Simulation summary

Calculations on the (21-30) surface plane of hexagonal Co₄MnTh (space group #187) with r2SCAN yield a surface energy of 1.94 J/m2.
With derived from r2SCAN and from the RPA on formation and cohesion (on r2SCAN's orbitals), we obtain for cubic Rh₂MgGe (space group #225) an excess of the RPA's formation energy over the functional's of 0.019 eV per atom.
Calculations on K2PtTe2 (space group Immm) with r2SCAN yield a net magnetic moment of 0.00 μB/atom.
With r2SCAN, we obtain for Sc3TaH8 (space group I4/mmm) a bulk modulus of 123 GPa.
Calculations on monoclinic Rh₆FeB₃ (space group #8) with r2SCAN yield a density of 10.27 g/cm³, an energy above competing phases of 40 meV/atom, a cohesive energy of 5.88 eV/atom and a states at Fermi level of 0.68 per eV per atom.
Calculations on L10 platinum manganese with PBEsol+DMFT at 600 K with a fixed double counting yield a magnetic ions' share of the states at the poorer edge of the gap by DMFT, taken as 0 if there is no gap or a wide band sets it of 0.00 %.
Calculations on tetragonal Ir₃Ge (space group #140) with r2SCAN yield a density of 18.89 g/cm³, an energy above competing phases of 71 meV/atom, a cohesive energy of 6.41 eV/atom and a states at Fermi level of 0.58 per eV per atom.
With AFQMC on cohesion (with the RPA's size correction), we obtain for monoclinic Al₂ZnSe₂S₂ (space group #5) a cohesive energy by AFQMC of 3.96 eV per atom and a share of the cohesive energy that comes from correlation of 35 %.
With r2SCAN, we obtain for tetragonal LiSbSe₂ (space group #141) a density of 5.16 g/cm³, an energy above competing phases of 11 meV/atom, a cohesive energy of 3.00 eV/atom and a states at Fermi level of 0.03 per eV per atom.
With r2SCAN, we obtain for SrGaGe (space group P63/mmc) a density of 5.11 g/cm³, an energy above competing phases of -11 meV/atom, a cohesive energy of 3.47 eV/atom and a states at Fermi level of 0.33 per eV per atom.
With r2SCAN, we obtain for CoNiSi4 (space group R-3m) a net magnetic moment of 0.00 μB/atom.
With HSE06, we obtain for tetragonal Li₅PS (space group #123) a calculated least direct gap of 2.86 eV.
Calculations on tetragonal ditungsten boride (space group #140) with r2SCAN yield a density of 17.11 g/cm³, an energy above competing phases of -16 meV/atom, a cohesive energy of 7.64 eV/atom and a states at Fermi level of 0.54 per eV per atom. Measurements on it find a density of 17.09 g/cm³.
With r2SCAN, we obtain for vanadium aluminum carbide MAX phase a shear modulus of 139 GPa and a Young's modulus of 333 GPa. When it is measured, the shear modulus is 116 GPa and the Young's modulus is 277 GPa (polycrystal, ultrasonic speeds of sound).
With r2SCAN, we obtain for orthorhombic Zn₂PdGd (space group #63) a volume of 18.4 Å³/atom.
With r2SCAN+U, we obtain for the (100) surface plane of spinel manganese chromite a surface energy of 1.52 J/m2.